DFT results

We ran r2SCAN+rVV10 on Ca2CdAs2 (space group #36) and found that its net moment is 0.0 μB per atom.
When the (101) Ti2MoAl surface (space group #139) is calculated with DFT-r2SCAN, the surface energy is 2.4 J/m².
We ran DFT-r2SCAN on PaFe2P2 (space group #139) and found that its density is 9.85 g/cm³, its cohesive energy is 5.30 eV/atom and its states at Fermi level is 0.501 per eV per atom.
We ran HSEsol on KZn4P3 (space group R-3m) and found that its theoretical band gap is 1.1 eV.
We ran PBEsol, at 300 K with vibrations on RbMgRu4SiAs3 (space group #139) and found that its volume at 300 K with vibrations by PBEsol is 19.40 Å³ per atom.
When PaNiP (space group #194) is calculated with DFT-PBEsol, the energy of formation is -1.1 eV per atom.
When AgCrS2 (space group #160) (transition: Néel) is calculated with r2SCAN fit to orders, the mean-field Néel temperature by the fit to orders is 114 K, the Curie-Weiss temperature by the fit to orders is 114 K and the magnon bandwidth by the fit to orders is 35 meV. When AgCrS2 (R3m) is measured, the Curie-Weiss temperature is -55 K.
We ran DFT-r2SCAN on CoNi4Zn2Al3 (space group #123) and found that its density is 7.24 g/cm³, its energy above competing phases is 4 meV/atom, its cohesive energy is 4.18 eV/atom and its states at Fermi level is 0.47 per eV per atom.